HISS run on enargite-type copper selenophosphate, S substitutional on Se (S_Se) (site 3 of 3), 1 in 16 finished: theoretical max. energy gap near E_F = 1.986 eV, theoretical ε(lowest unoccupied) − ε(highest occupied) = 1.986 eV; vs lab value: undoped Cu3PSe4 (Pmn21): band gap 1.35 eV (optical band gap)
DFT-r2SCAN run on trigonal YScCu2O4 (P-3m1, No. 164) finished: theoretical max. energy gap near E_F = 2.722 eV, theoretical ε(lowest unoccupied) − ε(highest occupied) = 2.722 eV
r²SCAN+rVV10 run on Ca2FeSbO6 (P21/c) (remark: not the ground state) finished: theoretical max. energy gap near E_F = 1.531 eV, theoretical ε(lowest unoccupied) − ε(highest occupied) = 1.531 eV
DFT-HSE06 run on monoclinic ordered Mg0.125Cd0.875Se0.75Te0.25 (C2, No. 5) finished: theoretical max. energy gap near E_F = 1.554 eV, theoretical ε(lowest unoccupied) − ε(highest occupied) = 1.554 eV
r²SCAN+rVV10 run on trigonal BaMnPtO6 (P312, No. 149), neutral interstitial O (O_i), 27-atom cell finished: theoretical max. energy gap near E_F = 1.342 eV, theoretical ε(lowest unoccupied) − ε(highest occupied) = 0.087 eV
PBEsol+U run on rhombohedral Mg2InVO6 (R3, No. 146), neutral In vacancy defect (Va_In), 40-atom cell finished: theoretical max. energy gap near E_F = 1.644 eV, theoretical ε(lowest unoccupied) − ε(highest occupied) = 0.128 eV
DD-PBE0 run on tetragonal ordered Mg0.5Zn0.5TlF3 (P4/mmm, No. 123) finished: theoretical max. energy gap near E_F = 6.134 eV, theoretical ε(lowest unoccupied) − ε(highest occupied) = 6.134 eV
DFT-HSE06 run on Sn3O4 (P21/c), Hf substituting for Sn (6-fold site), 1 in 12 finished: theoretical max. energy gap near E_F = 2.532 eV, theoretical ε(lowest unoccupied) − ε(highest occupied) = 2.532 eV; vs lab value: Sn3O4 (P21/c): band gap 2.61 eV (nanostructure, diffuse reflectance)
DFT-PBEsol run on trigonal Ba3Hf2ZrO9 (P-3m1, No. 164), Ta substitutional on Hf (Ta_Hf), 1 in 6 finished: theoretical max. energy gap near E_F = 3.271 eV, theoretical ε(lowest unoccupied) − ε(highest occupied) = 0.000 eV
r²SCAN+rVV10 run on monoclinic ordered YIn0.5Al0.5N2 (Pm, No. 6) finished: theoretical max. energy gap near E_F = 1.305 eV, theoretical ε(lowest unoccupied) − ε(highest occupied) = 1.305 eV
DFT-r2SCAN run on Ag2CO3 (P21/m), Ir substituting for Ag, 1 in 12 finished: theoretical max. energy gap near E_F = 0.490 eV, theoretical ε(lowest unoccupied) − ε(highest occupied) = 0.490 eV; vs lab value: undoped Ag2CO3 (monoclinic, P21/m): band gap 2.5 eV
GW (G₀W₀@r²SCAN) run on orthorhombic KLaTi2O6 (Amm2, No. 38) finished: theoretical max. energy gap near E_F = 3.460 eV, theoretical ε(lowest unoccupied) − ε(highest occupied) = 3.460 eV
DFT-HSE06 run on monoclinic barium titanate (BaTiO3) (Pm, No. 6) finished: theoretical max. energy gap near E_F = 3.385 eV, theoretical ε(lowest unoccupied) − ε(highest occupied) = 3.385 eV; vs lab value: BaTiO3 (P4mm): band gap 3.2 eV
r²SCAN+rVV10 run on NbOBr3 (P-421m), Cl substituting for Br (1-fold site), 1 in 24 finished: theoretical max. energy gap near E_F = 2.237 eV, theoretical ε(lowest unoccupied) − ε(highest occupied) = 2.237 eV
MGGAC run on pyrite platinum pernitride, Mn substitutional on Pt (Mn_Pt), 12.5% Mn finished: theoretical max. energy gap near E_F = 0.955 eV, theoretical ε(lowest unoccupied) − ε(highest occupied) = 0.955 eV
DFT (LDA) run on orthorhombic Cr2TiO4 (Fddd, No. 70), neutral interstitial O (O_i), 28-atom cell finished: theoretical max. energy gap near E_F = 0.434 eV, theoretical ε(lowest unoccupied) − ε(highest occupied) = 0.434 eV